Within optB88-vdW, cubic STO is found to have a calculated direct gap Eg^dir of 2.21 eV. As measured, SrTiO3 (Pm-3m) has a smallest direct gap of 3.75 eV (cubic perovskite, Γ-Γ).
cubic strontium chloride was studied in r2SCAN meta-GGA, where its a equals 6.995 Å. When it is measured, a = 6.98 Å (C1 (fluorite or antifluorite type)).
In2Li2GeSe6 (Cc, No. 9) (at the r2SCAN+rVV10 geometry) was studied in HSE06 with spin-orbit coupling, where its calculated direct gap Eg^dir equals 2.08 eV. When it is measured, the optical gap is 2.3 eV (at an unstated temperature).
Sr4V2O4(Se2O5)(SeO3)4 (Fdd2) was studied in SCAN, where its V/N equals 14.8 A^3/atom. As measured, it has a volume of 14.90 Å³/atom (296 K, diffraction).